Calculated properties

1. Mg5Se3Te4Zn2 in R3m: DFT (PBEsol) calculated electronic band gap 1.3 eV
2. AlMn3Te6 in Pm, at 4.5 GPa: DFT (PBEsol) lattice parameter a 6.669 Å, b-axis length 3.840 Å, c lattice constant 9.190 Å, density 6.917 g cm⁻³, mean nearest-neighbour distance 2.600 Å, min. Te–1NN distance 2.528 Å
3. AlGeTaO6 in P42nm: DFT (PBEsol) C13 151.8 GPa, C33 498.8 GPa, C44 132.7 GPa, ν (Hill average) 0.265, polycrystalline longitudinal elastic wave velocity vl 7.643 km s⁻¹, aggregate shear-wave velocity VS 4.323 km s⁻¹
4. BaCl3Rb in R-3: DFT (PBEsol) me* 0.46 mₑ
5. B3GaN2P2, two-dimensional crystal, +2% uniaxial strain in its plane, at right angles to a shortest lattice vector, other dimensions held: hybrid DFT (HSE06) (remark: doubtful) conduction band minimum below the vacuum level 3.2 eV
6. Fe7Ge in I4/mmm: DFT (r2SCAN) lattice parameter a 3.525 Å, c lattice constant 15.63 Å, density 7.924 g cm⁻³, mean nearest-neighbour distance 2.493 Å
7. Fe3Ni2Pt in Pmma: DFT (PBEsol) volume 12 Å³ per atom
8. ordered TiW0.5Mo0.5C2 in C2/m: DFT (PBEsol) density of states within about 0.2 eV of the Fermi energy 0.324 states/eV per atom, Voigt–Reuss–Hill shear modulus 224.5 GPa, Hill-averaged Young's modulus 546.8 GPa, ν (Hill average) 0.218, polycrystalline longitudinal elastic wave velocity vl 8.408 km s⁻¹, aggregate shear-wave velocity VS 5.049 km s⁻¹
9. Co2CuPt2Ru2 in Pm: DFT (r2SCAN) net magnetization 0.6 μ_B/atom
10. Al2Rh2Y in I4/mmm, on the lattice of YCo2Al2: r²SCAN+rVV10 density of states within about 0.2 eV of the Fermi energy 0.491 states/eV per atom
11. ordered Ba0.75Ca0.25Te in P4/mmm: DFT (PBEsol) me* 0.36 mₑ
12. F6K2Pt in P-3m1: rev-vdW-DF2 volume 15 Å³ per atom; vs observed: volume 14.81 Å³/atom (diffraction)